First-principles data

Q: What does DD-PBE0 give for ZrTiO4 (space group #5)?
A: The theoretical bandgap is 4.48 eV.
Experimentally, ZrTiO4 (alloy, Pbcn) has a band gap of 3.65 eV (diffuse reflectance at room temperature).

Q: What does HSE06 hybrid DFT give for graphite (C) (space group P63/mmc)?
A: The theoretical bandgap is 0.00 eV.
As measured, it has a band gap of 0.0 eV (graphite, 0 K).

Task: estimate the OFR2 result for Ba2Cd2Au4ZnHg (space group #21).
Answer: theoretical bandgap 0.00 eV

Task: estimate the GW (G0W0@HSE06) result for gamma-Ge3N4 (+1% uniaxial strain along [001]).
Answer: theoretical bandgap 3.54 eV